Simulation summary

DFT (r2SCAN) run on monoclinic Cu₃ScO₆ (copper scandium oxide) (space group C2/m, no. 12) finished: computed smallest direct band-gap energy Eg,dir = 0.80 eV
DFT (r2SCAN) run on rock salt BaO finished: computed smallest direct band-gap energy Eg,dir = 2.38 eV [measured: smallest direct gap 3.98 eV (NaCl type, single crystal, 2 K, direct gap at X point)]
r2SCAN+rVV10 run on monoclinic Sr₃Al₂P₄ (strontium aluminum phosphide) (space group C2/c, no. 15) finished: computed smallest direct band-gap energy Eg,dir = 1.57 eV
hybrid DFT (HSE06) run on chalcopyrite BeSiAs₂ (space group I-42d, no. 122) finished: computed smallest direct band-gap energy Eg,dir = 1.64 eV, computed electronic band gap Eg with SOC included = 1.54 eV
DFT (r2SCAN) run on rhombohedral BaZr(BO₃)₂ (space group R-3, no. 148) finished: computed smallest direct band-gap energy Eg,dir = 4.88 eV
hybrid DFT (HSE06) run on monoclinic MgGa₂GeO₆ (space group P2₁/c, no. 14) finished: computed smallest direct band-gap energy Eg,dir = 4.10 eV, computed electronic band gap Eg with SOC included = 4.10 eV
hybrid DFT (HSE06) run on rhombohedral Ca₂Pb₃O₈ (calcium lead oxide) (space group R-3m, no. 166) finished: computed smallest direct band-gap energy Eg,dir = 2.31 eV
hybrid DFT (HSE06) run on Ba2CuO2Se (space group P4/mmm) finished: computed smallest direct band-gap energy Eg,dir = 1.50 eV
hybrid DFT (HSE06) run on BiGaO3 (space group Pcca) finished: computed smallest direct band-gap energy Eg,dir = 3.17 eV, computed electronic band gap Eg with SOC included = 2.91 eV
DFT (r2SCAN) run on xenotime-type ScAsO₄ finished: computed smallest direct band-gap energy Eg,dir = 4.70 eV
hybrid DFT (HSE06) run on double perovskite Ba₂YNbO₆ finished: computed smallest direct band-gap energy Eg,dir = 4.50 eV, computed electronic band gap Eg with SOC included = 4.48 eV [measured: band gap 3.8 eV (powder, diffuse reflectance)]
hybrid DFT (HSE06) run on tetragonal CaC₂ (calcium carbide) (space group I4/mmm, no. 139) finished: computed smallest direct band-gap energy Eg,dir = 3.72 eV
hybrid DFT (HSE06) run on monoclinic Ca₂CdAs₂ (calcium cadmium arsenide) (space group Cm, no. 8) finished: computed smallest direct band-gap energy Eg,dir = 1.38 eV, computed electronic band gap Eg with SOC included = 1.30 eV [measured: band gap 1.0 eV (UV/vis absorption)]
hybrid DFT (HSE06) run on rhombohedral Pb₂TeSe (space group R-3m, no. 166) finished: computed smallest direct band-gap energy Eg,dir = 0.94 eV, computed electronic band gap Eg with SOC included = 0.20 eV [measured: PbSe0.5Te0.5 (alloy, Fm-3m): band gap 0.3 eV (300 K, optical gap)]
hybrid DFT (HSE06) run on Na2HfO3 (space group Pnma) finished: computed smallest direct band-gap energy Eg,dir = 5.14 eV
hybrid DFT (HSE06) run on beta-NaFeO2-type ZnGeN₂ finished: computed smallest direct band-gap energy Eg,dir = 3.25 eV, computed electronic band gap Eg with SOC included = 3.25 eV [measured: band gap 3.3 eV (orthorhombic), band gap 3.2 eV (powder, diffuse reflectance at room temperature)]